Calculated properties

| crystal | space group | case | functional | remark | volume per atom [A^3/atom] | lab value |
|---|---|---|---|---|---|---|
| C3F3BrN2S3 | P21/m | - | r2SCAN+D3(BJ)+SOC | - | 18 | - |
| rhombohedral La2NiAlO6 | No. 148 | spins alternating (0001) planes | DFT (PBEsol) | - | 11 | - |
| monoclinic CdZn2HgSe3Te | No. 8 | Cm order with 67% unlike pairs | DFT (PBEsol) | - | 27 | - |
| C6Al2Cl10N2S4 | P-1 | -2% uniaxial strain along [001] | rVV10 | - | 22 | unstrained C6Al2Cl10N2S4 (P-1): volume = 22.63 Å³/atom (293 K, diffraction) |
| Fe3Ge | Fm-3m | spins ferromagnetic | mBEEF | doubtful | 12 | Fe3Ge (P63/mmc): volume = 12.21 Å³/atom (diffraction) |
| tetragonal UCuP2 | No. 139 | +1.5% biaxial strain in the (001) plane | DFT (PBEsol) | - | 16 | - |
| MnPd11 | Immm | +0.8% biaxial strain in the (001) plane | PET-OMat-S (machine-learned potential) | not the ground state | 15 | - |
| trigonal BaGe4O9 | No. 150 | -1.6% biaxial strain in the (11-20) plane | rigid-ion Morse (force field) | doubtful: the cell isn't fully relaxed | 14 | unstrained BaGe4O9 (P3): volume = 13.17 Å³/atom (diffraction) |
| trigonal Pr2O3 | No. 164 | - | MACE-MPA-0 (machine-learned potential) | - | 16 | Pr2O3 (P321): volume = 15.40 Å³/atom (diffraction) |
| BaAuCdGe2 | I-4m2 | - | SevenNet-0 (machine-learned potential) | - | 25 | - |
| cubic Ba2MgMoO6 | No. 225 | - | PET-OMat-S (machine-learned potential) | - | 14 | - |
| monoclinic Bi4S3Te3 | No. 8 | -3% biaxial strain in the (0001) plane | r2SCAN+D3(BJ) | - | 29 | - |
| RePd7Pt | Imm2 | - | DFT (PBEsol) | - | 14 | - |
| tetragonal TaNbCo2Si4 | No. 115 | - | DFT (PBEsol) | - | 13 | - |
| tetragonal CaPbTe2 | No. 123 | - | B3PW91 | - | 34 | - |
| trigonal CsHgAlF6 | No. 149 | - | hybrid DFT (HSE06) | - | 19 | - |
| rhombohedral CdZrO3 | No. 148 | - | hybrid DFT (HSE06) | - | 13 | - |
| orthorhombic FeNi3Ag | No. 63 | - | PET-OMat-S (machine-learned potential) | - | 12 | - |
| orthorhombic Si3C2Ge | No. 21 | at 6 GPa | DFT (PBEsol) | - | 13 | - |
| monoclinic SbSe2 | No. 12 | started as C2 | r2SCAN+D3(BJ) | - | 27 | - |
| Cd4S3Se | Pmc21 | - | PET-OMat-S (machine-learned potential) | - | 27 | - |
| cubic CrAu3 | No. 221 | +2% biaxial strain in the (001) plane | DFT (r2SCAN) | - | 17 | - |
| tetragonal Y4TiSb5 | No. 87 | - | MACE-MPA-0 (machine-learned potential) | - | 28 | - |
| cubic MgBe3Se4 | No. 215 | -1.5% biaxial strain in the (001) plane | PET-OMat-S (machine-learned potential) | - | 19 | - |